- Li5InF8 [I-4m2]: mTASK calculated lowest direct band-gap energy E_dir 8.227 eV
- gallium(II) sulfide [Pnnm], ε = +2% along [100], all other strain components zero: r2SCAN static dielectric constant 10.3; vs observed: unstrained GaS (P63/mmc): static permittivity 8.63 (average over crystal directions)
- CdGaF6 [R-3]: vdW-DF2 density of states within about 0.2 eV of the Fermi energy 1.193 states/eV per atom
- Ti6TaSiC4 [P-6m2]: HSE12s density of states within about 0.4 eV of the Fermi energy 0.377 states/eV per atom
- MoTaAlC [P63mc]: PBEsol (remark: without LO-TO splitting) highest Γ-point phonon frequency 667 cm^-1
- Pt3RhCu2Al6 [I4mm], +2% equibiaxial strain in (001): PET-OMat-S (machine-learned potential) lowest zone-centre optic mode frequency (negative when imaginary) 21.95 cm^-1
- RbKP2F8 [C2]: AM05 electron effective mass 1.70 m_0
- Mo7Ge [Pm-3]: MACE-MPA-0 (machine-learned potential) cell volume per atom 15.5 A^3/atom
- SrB2Te4 [Cccm]: PET-OMAD-S+D3(BJ) (machine-learned potential) cell volume per atom 25.6 A^3/atom
- ScAl2N3 [I-4m2], ε = +2% along [001], all other strain components zero: mBJ calculated electronic band gap 3.70 eV
- FrBe2BO3F2 [R32], +1% equibiaxial strain in (0001): HSE06+BSE E_b (lowest direct exciton) 0.957 eV, 589 nm refractive index with excitonic contributions included 1.592
- MoPtZn [P4mm]: r2SCAN crystallographic density D_x 13.38 g/cm^3, average nearest-neighbour interatomic distance 2.717 Å, unit cell dimension a 2.719 Å, lattice parameter c 11.96 Å, mean distance d_avg of the 12 nearest atoms from the Pt site 2.759 Å
- Ca2MgH6 [P-3m1]: PET-OMAD-S (machine-learned potential) lowest zone-centre optic mode frequency (negative when imaginary) -612.5 cm^-1
- Sr2ZnO3 [Immm]: LDA electron effective mass 0.59 m_0
- Sc5Pd [C2/m]: r2SCAN formation energy from the elements -0.29 eV atom⁻¹
- NaCa2BiO [P4/mmm]: PET-OMAD-S+D3(BJ) (machine-learned potential) single-crystal elastic constant C44 47.38 GPa, Poisson's ratio (Hill) 0.183, longitudinal wave velocity of the polycrystalline aggregate 4.724 km s⁻¹, speed of sound (shear waves, polycrystal) 2.943 km s⁻¹, Debye temperature (elastic) 354.0 K
- Sn3Pb6Si [R3m]: PET-OMat-S (machine-learned potential) formation energy from the elements 0.26 eV atom⁻¹
- Y2ScAl6 [P6/mmm], on the lattice of Y2ScGa6: HSE06 calculated electronic band gap 0.00 eV
- Sc7InN8 [I4/mmm]: SevenNet-l3i5+D3(BJ) (machine-learned potential) G_VRH 134.5 GPa, E_Hill 332.1 GPa, single-crystal elastic constant C11 390.9 GPa, single-crystal elastic constant C12 116.7 GPa, single-crystal elastic constant C13 118.1 GPa, single-crystal elastic constant C33 389.2 GPa
- strontium stannate [R-3c]: PBEsol formation energy from the elements -2.35 eV atom⁻¹
- Pb5S4Te [C2/m]: PET-OMAD-S (machine-learned potential) cell volume per atom 27.2 A^3/atom
- TiTaSnSe6 [P3m1]: LDA density of states within about 0.2 eV of the Fermi energy 0.370 states/eV per atom
- NaLiMgSe2 [I-4m2]: HSE06 crystallographic density D_x 3.033 g/cm^3, average nearest-neighbour interatomic distance 2.744 Å, unit cell dimension a 4.153 Å, lattice parameter c 13.47 Å, mean distance d_avg of the 20 nearest atoms from the Na site 3.806 Å
- Na2Ge2O5 [C2/m], on the lattice of Na2Ti2O5: r2SCAN+D3(BJ)-ATM calculated electronic band gap 1.44 eV